Calculated properties

At the r2SCAN meta-GGA level, Ba3Hf2O7 (space group I4/mmm) shows a D_calc of 7.70 g cm⁻³, an energy above the convex hull of competing phases of -1 meV per atom and a cohesive energy Ec of 6.75 eV per atom.

At the r2SCAN meta-GGA level, a (101̄4)-oriented surface of ilmenite-type NiTiO₃ shows a surface energy σ of 1.10 J/m^2.

According to r2SCAN meta-GGA, a (001)-oriented surface of tetragonal Ni₂Be₆Si (space group I4₁/amd) (treated as non-magnetic) has an electron work function of 4.98 eV.

At the r2SCAN with the gap of HSE06, with independent particles level, 2H-SnS₂ (space group P3̄m1) shows a max. principal optical refractive index extrapolated to zero photon energy of 2.71 and an effective single-oscillator energy of 5.8 eV.

At the r2SCAN+rVV10 level, rhombohedral Y₃Au₃Bi₄ (space group R3m) shows a volume per atom of 27.2 Å^3/atom.

According to r2SCAN meta-GGA, orthorhombic K₂LiVO₄ (space group Cmc2₁) has a ΔHf of -2.44 eV per atom.

At the HSE06 hybrid DFT level, (NO)(BF4) (space group Pnma) shows a calculated minimum direct band gap of 5.27 eV.

At the r2SCAN+U level, orthorhombic CuNi₄O₅ (space group Cmcm) shows a net magnetization of 0.00 T and an energetic preference for ferromagnetism over the lowest-lying alternative ordering of -103 meV per magnetic atom.

At the r2SCAN+rVV10 level, hexagonal SrAs (space group P6̄2m) shows a D_calc of 4.42 g cm⁻³, an energy above the convex hull of competing phases of -22 meV per atom and a cohesive energy Ec of 3.80 eV per atom.

According to HSE06 hybrid DFT, orthorhombic BaAg₂Te₂ (space group Pnma) has a calculated minimum direct band gap of 1.47 eV.

In the lab, SiC (phase not stated) shows a hole mass of 1 m_e. At the G₀W₀@r2SCAN, with spin-orbit coupling where it matters, averaged at 300 K, over all directions level, orthorhombic SiC (space group Pnnm) (start: r²SCAN, carriers: holes) shows an average effective mass of holes in one-shot GW of 1.16 m_e.

At the HSE06+D3 level, AlSe (space group R3m) shows a calculated minimum direct band gap of 3.06 eV, a calculated Eg^SOC of 1.68 eV, a D_calc of 3.68 g cm⁻³ and an energy above the convex hull of competing phases of 40 meV per atom.

According to r2SCAN meta-GGA, a (001)-oriented surface of monoclinic FeCoGe₂ (space group P2₁) has a surface energy σ of 1.24 J/m^2.

According to r2SCAN meta-GGA, rhombohedral CdIn₄P₄S (space group R3m) (temperature: 300) has a r2SCAN Boltzmann-transport lattice thermal conductivity κl along the best-conducting direction at 300 K of 23.20 W/m·K, a Tr(κL)/3 of the isotopically pure material at 300 K (BTE, r2SCAN functional) of 21.48 W/m·K, a four-phonon (4ph) share of scattering among the phonons responsible for heat transport at 300 K from the Peierls–Boltzmann equation in r2SCAN of 23.1 %, a Λ50 at 300 K (phonon BTE, r2SCAN) of 206.2 nm, an a-axis lattice thermal conductivity at 300 K (r2SCAN, phonon BTE) of 23.20 W/m·K and a κ_lat,b (300 K, BTE, r2SCAN) of 23.20 W/m·K.

At the Boltzmann equation in the hybrid HSE06 level, CaB2O4 (space group C2/c) (temperature: 300) shows an average κL at 300 K (HSE06, BTE) of 4.96 W/m·K, a HSE06 lattice thermal conductivity along the least conductive direction at 300 K of 2.38 W/m·K, a lattice thermal conductivity anisotropy κ_max/κ_min at 300 K (HSE06) of 3.7, a mean phonon Γ/ω (HSE06, 300 K) of 4.1 % and a HSE06 BTE fraction of phonon thermal conductivity arising from intermode tunneling at 300 K of 8.35 %.

Experiment gives Be2SiO4 (R-3) a bulk modulus of 201 GPa (high-pressure X-ray diffraction). According to r2SCAN meta-GGA, rhombohedral Be₂SiO₄ (space group R3̄) has a bulk modulus B of 191 GPa.

According to r2SCAN+rVV10, monoclinic As₂TeS₂ (space group C2) has a bulk modulus B of 19 GPa.

At the r2SCAN+U level, monoclinic Na₂Ti₃O₇ (space group P2₁/m) (temperature: 300) shows a largest principal value of the r2SCAN+U BTE lattice thermal conductivity tensor at 300 K of 2.95 W/m·K, an average κL at 300 K without isotope scattering (r2SCAN+U, phonon BTE) of 2.22 W/m·K, a 4-phonon to total scattering rate ratio τ_4ph⁻¹/τ_tot⁻¹ for heat-carrying modes (phonon BTE, r2SCAN+U, 300 K) of 19.3 %, a mean free path at which the normalized cumulative κph reaches 0.5 at 300 K in r²SCAN+U BTE calculations of 9.1 nm, a κph,a (300 K, r2SCAN+U BTE) of 2.39 W/m·K and a lattice thermal conductivity along the b axis at 300 K (BTE, r2SCAN+U) of 2.95 W/m·K.

According to r2SCAN meta-GGA, orthorhombic Ag₂CuPSe₄ (space group Pmn2₁) has a net spin moment of 0.00 Bohr magnetons per atom.

At the AMSET without the carriers' screening of phonons (r2SCAN's bands fitted to HSE06's, with spin-orbit coupling) level, Te8S (space group C2) (temperature: 300, bands: hse06, carriers: holes, doping: 19) shows a fraction of hole scattering due to polar phonons in the pure crystal at 300 K of 72 %, an inverse hole lifetime due to polar phonons in the impurity-free crystal at 300 K of 16.1 per ps and an AMSET-predicted Seebeck coefficient α at nh = 10¹⁹ cm⁻³ and T = 300 K of 246 μV K⁻¹.

According to HSE06 hybrid DFT, orthorhombic TlCuHfSe₃ (space group Cmcm) has a calculated minimum direct band gap of 1.28 eV and a calculated Eg^SOC of 1.19 eV.

According to perturbation theory (r2SCAN), trigonal Au₃AsS₃ (space group P3̄m1) has an ion-clamped dielectric constant passed to AMSET of 5.7.

At the r2SCAN, for the best-conducting or the mean polarisation level, trigonal Al₂WN₃ (space group P3m1) shows an interband onset energy (interband ε₂ = 1, best-conducting or average polarisation) of 0.44 eV.

According to r2SCAN meta-GGA, tetragonal BaOs₄Si₄ (space group I4/m) has a net spin moment of 0.00 Bohr magnetons per atom.

At the r2SCAN meta-GGA level, Gd2Ge2O7 (space group Fd-3m) shows a ΔHf of -2.77 eV per atom.

At the r2SCAN+rVV10 level, cubic SrPbAlGeO₆ (space group F4̄3m) shows a calculated energy band gap of 0.00 eV.

At the phonons at Γ and the response to a field (r2SCAN+rVV10) level, YInSe2 (space group R-3m) (temperature: 600, bands: hse06, carriers: holes, doping: 19) shows an εs (AMSET input) of 29.8 and an effective polar-mode energy Epo of 19 meV.

At the r2SCAN+rVV10 level, LiZrPtIn (space group F-43m) shows a volume per atom of 17.1 Å^3/atom.

According to r2SCAN meta-GGA, monoclinic Sr₃AuSn₃ (space group C2/m) has a ΔHf of -0.79 eV per atom.

At the r2SCAN+rVV10 level, orthorhombic DySBr (space group Pmmn) (remark: 4f moments left out) shows a net spin moment of 0.00 Bohr magnetons per atom.

According to r2SCAN0, orthorhombic K₂Hf₃O₆(O₂) (space group Pmmn) has a net spin moment of 0.00 Bohr magnetons per atom.

At the r2SCAN+rVV10 level, the (310) surface of Mg3VS4 (space group Pm-3m) shows a surface energy σ of 0.90 J/m^2.